{"compound": "cubic Zn3SnO", "space_group": "No. 221", "method": "AM05", "remark": "doubtful: it includes the strain energy of another functional's geometry", "E_f [eV per atom]": -0.09}
{"compound": "MnCo4Ge6", "space_group": "I-42m", "method": "GAM", "computed bandgap energy [eV]": 0.00}
{"compound": "HfTiRh6", "space_group": "P4/mmm", "method": "r2SCAN+SOC", "N(E) within ~0.2 eV of E_F [states/eV per atom]": 0.855}
{"compound": "monoclinic Sr2Zn2As3", "space_group": "No. 12", "system": "(001) plane strained biaxially by -3.6%, remaining dimensions unchanged", "method": "HSE06 hybrid DFT", "computed lowest direct bandgap [eV]": 0.664}
{"compound": "triclinic NiAsO2", "space_group": "No. 1", "system": "FM", "method": "AM05", "magnetization M [μB per atom]": 0.20}
{"compound": "tetragonal YCrRh6", "space_group": "No. 123", "method": "PET-OMat-S (machine-learned potential)", "bulk modulus B [GPa]": 178}
{"compound": "trigonal Ni2AgIn2", "space_group": "No. 156", "method": "PET-OMat-S (machine-learned potential)", "E_f [eV per atom]": -0.06}
{"compound": "trigonal Ag3AlGa2S6", "space_group": "No. 159", "system": "under uniaxial strain of +1.6% in the [11-20] direction", "method": "PET-OMat-S (machine-learned potential)", "strain energy E_s [meV per atom]": -1.100, "longitudinal stress in uniaxial tension (+) or compression (−) [GPa]": -0.900}
{"compound": "Ga4BP5", "space_group": "R3m", "method": "GFN1-xTB (tight binding)", "volume per atom [Å^3/atom]": 20.5}
{"compound": "hexagonal VPt3", "space_group": "No. 194", "observed": "VPt3 (phase not stated): ordered moment 1 μB (for V, 1.7 K, atomically ordered)", "method": "DFT-LDA", "remark": "doubtful: the run may have ended in a false, metastable or unconverged electronic or spin state", "N(E) within ~0.2 eV of E_F [states/eV per atom]": 1.292, "largest on-site spin moment [μ_B]": 0.000}
{"compound": "rhombohedral LaH2Cl", "space_group": "No. 166", "method": "r2SCAN+D3(BJ)", "volume per atom [Å^3/atom]": 17.2}
{"compound": "cubic Rb2PdH6", "space_group": "No. 225", "system": "(001) in-plane biaxial strain of +1%", "method": "GW (G₀W₀@r2SCAN)", "computed bandgap energy [eV]": 6.17}
{"compound": "rock-salt cadmium(II) oxide", "system": "+2.25% [001] uniaxial strain, lateral dimensions fixed", "observed": "unstrained CdO (rocksalt, Fm-3m): highest zone-centre phonon 262 cm⁻¹ (infrared measurements)", "method": "PET-OMAD-S (machine-learned potential)", "remark": "without LO-TO splitting", "maximum zone-center phonon frequency (no LO-TO splitting) [1/cm]": 263}
{"compound": "L12 Pt3Ag", "system": "under uniaxial strain of +0.75% in the [111] direction", "observed": "unstrained Pt3Ag (AuCu3 I type (L1_2), Pm-3m): a = 3.9 Å", "method": "r2SCAN meta-GGA", "lattice parameter along the a axis [angstrom]": 3.976, "crystallographic density D_x [g/cm^3]": 18.31, "average nearest-neighbor distance [angstrom]": 2.802, "distance from silver to the closest atom in its first coordination shell [angstrom]": 2.802, "largest Ag–ligand distance in the first coordination shell [angstrom]": 2.821, "average strain perpendicular to the loading direction [%]": -0.246}
{"compound": "tetragonal K2CdGeO4", "space_group": "No. 82", "method": "r2SCAN meta-GGA", "elastic stiffness coefficient c33 [GPa]": 45.74, "elastic stiffness coefficient c44 [GPa]": 25.32, "Poisson's ratio (Voigt–Reuss–Hill average)": 0.364, "longitudinal sound velocity v_l (polycrystalline) [km s⁻¹]": 4.269, "polycrystalline transverse sound velocity [km s⁻¹]": 1.974, "elastic Debye temperature θ_D [K]": 259.2}
{"compound": "monoclinic Cu2CdSiSSe3", "space_group": "No. 8", "method": "PBE0", "computed bandgap energy [eV]": 2.33}